DFT results

Crystal; Space group; System; Functional; Remark; Result; measured
Ge1 Si2; C2/c; biaxial ε∥ = -3.6%, (001) plane; PBE; -; volume 20.2 Å³ per atom; -
Mg2Zn3Se5; R3m; -; PBE+D3(BJ); -; calculated smallest direct gap 1.619 eV; -
cubic LaScO3; -; -; PBEsol; -; "density 5.907 g/cm³; mean distance to the nearest neighbour 2.179 Å; lattice constant a 4.025 Å; shortest distance from Sc to another atom 2.012 Å"; LaScO3 (perovskite, Pnma): density 5.786 g/cm³ (from unit-cell volume)
Ag1 Au1 Pd2; Fm-3m; -; PBE; without LO-TO splitting; highest zone-center phonon frequency 170 cm⁻¹; -
α-LiAlO2; -; biaxial ε∥ = +2.4%, (0001) plane; GW (G0W0 from PBE); -; calculated smallest direct gap 8.611 eV; -
Cl1 P1 Si1; Ima2; -; HSE06; -; calculated smallest direct gap 2.324 eV; -
hexagonal WC; P-6m2; -; LDA; -; volume 10.2 Å³ per atom; volume 10.32 Å³/atom (diffraction)
B2 C1 Si1 Zn1; Pmn21; uniaxially strained by +2.4% along [100]; r2SCAN; -; density of states within about 0.2 eV of the Fermi level 0.094 states/eV per atom; -